Computed values

1. 1T-TiS2 (P-3m1): r2SCAN+D3(BJ)-ATM cell volume per atom 19 Å^3/atom [observed: volume = 19.14 Å³/atom (diffraction)]
2. F (I4/m), at p = 0.5 GPa: HSE06+D3(BJ) lowest Γ-point phonon frequency excluding acoustic modes (imaginary reported as negative) -43.57 cm-1
3. BaCu$_{2}$GeS$_{3}$Se (P1), -1% isotropic strain within the (100) plane: hybrid DFT (HSE06) calculated lowest direct bandgap 1.815 eV
4. TaZnAl2 (I-4m2), on the lattice of WZnAl2: r2SCAN+rVV10 DOS within ~0.2 eV of E$_{F}$ 0.319 states/eV per atom, Fermi velocity averaged over the Fermi surface 5.861 10⁵ m/s
5. Ni$_{7}$Ge (Fm-3m), under biaxial strain of +3.6% in the (001) plane, other dimensions fixed: PET-OMat-S (machine-learned potential) elastic strain energy 33.04 meV atom⁻¹, direction-averaged in-plane stress σ$_{ip}$ (positive for tension) 12.18 GPa
6. SrCdSSe (R3m): hybrid DFT (HSE06) calculated lowest direct bandgap 2.729 eV
7. Sc$_{2}$TiGa (P4/mmm), keeping the Sc$_{2}$HfGa lattice: optB86b-vdW DOS within ~0.2 eV of E$_{F}$ 1.040 states/eV per atom, Fermi velocity averaged over the Fermi surface 2.653 10⁵ m/s
8. ScMoFe$_{4}$ (F-43m): vdW-DF2 (remark: doubtful) net magnetic moment μ 1.1 μB/atom
9. GaAl$_{2}$BSb$_{4}$ (Pm): optPBE-vdW G$_{H}$ 33.87 GPa, isotropic Young's modulus in the Voigt–Reuss–Hill (VRH) scheme 83.82 GPa, ν$_{H}$ 0.237, Vickers hardness predicted by an empirical model 5.115 GPa, v$_{L}$ (polycrystal) 4.556 km s⁻¹
10. Pb$_{3}$MgSe$_{2}$Te$_{2}$ (R3m), keeping the Pb$_{3}$CdSe$_{2}$Te$_{2}$ lattice: hybrid DFT (HSE06) calculated lowest direct bandgap 1.094 eV
11. AgSbS (Pmn2$_{1}$): PBEsol+SOC DOS within ~0.2 eV of E$_{F}$ 0.330 states/eV per atom
12. Nb$_{2}$O$_{5}$ (Fdd2): DD-r2SCANH calculated E$_{g}$ 7.8 eV [observed: Nb2O5 (amorphous): band gap = 3.4 eV]